{"compound": "PdNi2Fe2As4", "space_group": "P2_1/m, monoclinic", "method": "r2SCAN+rVV10", "largest atomic moment [μB]": 2.88, "magnetisation [T]": 0.00, "size of the spin polarisation at Fermi level [%]": 0.00, "lead of parallel spins over the best other order [meV per magnetic atom]": -16}
{"compound": "NiSbO(PO4)", "space_group": "P-1", "method": "r2SCAN+U+rVV10", "largest atomic moment [μB]": 1.71, "magnetisation [T]": 0.00, "lead of parallel spins over the best other order [meV per magnetic atom]": -3}
{"compound": "CoFeSi", "space_group": "Pnma, orthorhombic", "method": "DFT (r2SCAN)", "largest atomic moment [μB]": 2.61, "magnetisation [T]": 1.21, "size of the spin polarisation at Fermi level [%]": 47, "lead of parallel spins over the best other order [meV per magnetic atom]": 41.1}
{"compound": "Fe12O15(OH)6·H2O", "space_group": "C2", "method": "r2SCAN+U+rVV10", "largest atomic moment [μB]": 3.96, "magnetisation [T]": 0.00, "lead of parallel spins over the best other order [meV per magnetic atom]": -212}
{"compound": "CaMnHf2Se6", "space_group": "Cmc21", "method": "DFT (r2SCAN)", "largest atomic moment [μB]": 4.28, "magnetisation [T]": 0.00, "lead of parallel spins over the best other order [meV per magnetic atom]": -27}
{"compound": "Ti2CoSe4", "space_group": "C2/m, monoclinic", "method": "DFT (r2SCAN)", "largest atomic moment [μB]": 1.84, "magnetisation [T]": 0.00, "size of the spin polarisation at Fermi level [%]": 0.00, "lead of parallel spins over the best other order [meV per magnetic atom]": -8}
{"compound": "Co2LiO4 spinel", "method": "DFT (r2SCAN)", "largest atomic moment [μB]": 0.37, "magnetisation [T]": 0.19, "size of the spin polarisation at Fermi level [%]": 100, "lead of parallel spins over the best other order [meV per magnetic atom]": 9}
{"compound": "SnTiO2", "space_group": "P2/m, monoclinic", "method": "r2SCAN+U+rVV10", "remark": "the magnetic order is undecided", "largest atomic moment [μB]": 0.23, "magnetisation [T]": 0.01, "size of the spin polarisation at Fermi level [%]": 15, "lead of parallel spins over the best other order [meV per magnetic atom]": 0.0}
{"compound": "TlV4BaAs4", "space_group": "P4/mmm, tetragonal", "method": "DFT (r2SCAN)", "largest atomic moment [μB]": 1.29, "magnetisation [T]": 0.00, "size of the spin polarisation at Fermi level [%]": 0.00, "lead of parallel spins over the best other order [meV per magnetic atom]": -99}
{"compound": "CoRuO2(BO3)", "space_group": "Cc", "method": "r2SCAN+U", "largest atomic moment [μB]": 2.56, "magnetisation [T]": 0.00, "lead of parallel spins over the best other order [meV per magnetic atom]": -104}
{"compound": "Ba5Fe8Ru2As10", "space_group": "I4/m", "method": "DFT (r2SCAN)", "largest atomic moment [μB]": 2.78, "magnetisation [T]": 0.00, "size of the spin polarisation at Fermi level [%]": 0.00, "lead of parallel spins over the best other order [meV per magnetic atom]": -101}
{"compound": "Cr2PbBaO5", "space_group": "P2, monoclinic", "method": "r2SCAN+U", "largest atomic moment [μB]": 2.42, "magnetisation [T]": 0.00, "lead of parallel spins over the best other order [meV per magnetic atom]": -23}
{"compound": "Pa2Se3", "space_group": "Pnma", "method": "DFT (r2SCAN)", "largest atomic moment [μB]": 1.23, "magnetisation [T]": 0.00, "size of the spin polarisation at Fermi level [%]": 0.00, "lead of parallel spins over the best other order [meV per magnetic atom]": -20}
{"compound": "MnKP", "space_group": "P6_3/mmc, hexagonal", "method": "DFT (r2SCAN)", "largest atomic moment [μB]": 4.02, "magnetisation [T]": 0.00, "lead of parallel spins over the best other order [meV per magnetic atom]": -113, "lab value": "MnKP (P4/nmm): ordered moment = 3.96 μB (powder, for Mn, 12 K, neutron diffraction)"}
{"compound": "Ga5Ca4As", "space_group": "P3m1, trigonal", "method": "DFT (r2SCAN)", "remark": "the magnetic order is undecided", "largest atomic moment [μB]": 0.11, "magnetisation [T]": 0.00, "size of the spin polarisation at Fermi level [%]": 3}
{"compound": "WHfO4", "space_group": "Pmc2_1, orthorhombic", "method": "r2SCAN+U", "remark": "the magnetic order is undecided", "largest atomic moment [μB]": 0.96, "magnetisation [T]": 0.29, "lead of parallel spins over the best other order [meV per magnetic atom]": 0.0}